r2SCAN gives LaPd2As2 [I4/mmm] a calculated VBM–CBM gap of 0.00 eV. As measured, it has a band gap of 0 eV (ThCr2Si2 type, collapsed tetragonal, a metal, no gap).

DSH predicts that Cs2K2ZnP2 [R-3m] has a calculated VBM–CBM gap of 2.17 eV.

HSE06 predicts that NaBeP [P4/nmm] has a calculated VBM–CBM gap of 2.23 eV.

HSE06 predicts that Ti2Pt2GeSi [P-4m2] has a calculated VBM–CBM gap of 1.68 eV.

HISS+SOC gives TiRuCN [R-3m] a calculated VBM–CBM gap of 0.00 eV.

r2SCAN0 predicts that K3TaTe4 [I-43m] has a calculated VBM–CBM gap of 2.79 eV.

r2SCAN gives HgTlAlSeTe3 [P1] a calculated VBM–CBM gap of 0.70 eV.

HSE06 gives ordered Hg0.2Zn0.8S0.8Te0.2 [R3m] a calculated VBM–CBM gap of 0.80 eV.

PBEsol+SOC gives CoIn [Pm-3m] a calculated VBM–CBM gap of 0.00 eV.

HSE06 gives ordered Ba0.5Ca0.5S [R-3m] a calculated VBM–CBM gap of 3.09 eV.

HSE06 predicts that Cd5ZnTe3SSe2 [Cm] has a calculated VBM–CBM gap of 1.34 eV.

HSE06 gives Cu2GaAlOSe3 [P1] (at the lattice parameters of Cu2InAlOSe3) a calculated VBM–CBM gap of 1.53 eV.

optB86b-vdW gives Fr4Au4Se3S [Imm2] (at 1.5 GPa) a calculated VBM–CBM gap of 1.56 eV.

r2SCAN+rVV10 gives CuGaSn2O6 [R3] a calculated VBM–CBM gap of 0.00 eV.

HSE06+SOC predicts that ZrVI6 [P-31m] (pressure: 8 GPa) (remark: not the ground state) has a calculated VBM–CBM gap of 0.00 eV.

WC predicts that Cd5S3Se2 [I-4m2] has a calculated VBM–CBM gap of 0.65 eV.

LDA predicts that Lu2In2GaN5 [R-3m] has a calculated VBM–CBM gap of 1.13 eV.

QSGW predicts that cubic double perovskite Sr2AlTaO6 has a calculated VBM–CBM gap of 6.63 eV.

HSE06 predicts that ordered In0.5Ga0.5N [R3m] has a calculated VBM–CBM gap of 1.19 eV. Experimentally, In0.5Ga0.5N (alloy, wurtzite, P63mc) has a band gap of 1.75 eV (film, 295 K, optical absorption).

mTASK gives Co3InN [Pm-3m] a calculated VBM–CBM gap of 0.00 eV.

mBEEF predicts that K2CdSnS4 [I-4] has a calculated VBM–CBM gap of 2.56 eV. In experiments on K2CdSnS4 (monoclinic), the band gap is 2.2 eV.

M08-SO predicts that In3BP4 [Amm2] has a calculated VBM–CBM gap of 2.44 eV.

GW (G₀W₀@r2SCAN) predicts that ordered AlP0.25As0.75 [R3m] has a calculated VBM–CBM gap of 2.11 eV.

r2SCANh gives SnS2 [R-3m] a calculated VBM–CBM gap of 1.96 eV. As measured, SnS2 (hexagonal, P-3m1) has a band gap of 2.3 eV.

r2SCAN predicts that ScNiAl2 [P4/mmm] has a calculated VBM–CBM gap of 0.00 eV.

HSE06 gives NbTiSb [P4/nmm] a calculated VBM–CBM gap of 0.00 eV.

PBEsol gives CaAgAuIn [F-43m] a calculated VBM–CBM gap of 0.00 eV.

r2SCAN+SOC predicts that Au3Cu5 [Cmmm] (pressure: 9 GPa) has a calculated VBM–CBM gap of 0.00 eV.

HSE06 gives TaAl [P21/m] a calculated VBM–CBM gap of 0.00 eV. When TaAl (phase not stated) is measured, the band gap is 0 eV (metallic, no gap).

HLE16 predicts that B1 KF (+0.8% biaxial strain parallel to (111)) has a calculated VBM–CBM gap of 8.67 eV. Experiment gives unstrained KF (NaCl structure, Fm-3m) a band gap of 11.0 eV (approximate value).

HISS gives Sr2Sc [R-3m] a calculated VBM–CBM gap of 0.00 eV.

r2SCAN predicts that sinoite (Si2N2O) (under +2.25% shear between [001] and [100]) has a calculated VBM–CBM gap of 5.60 eV.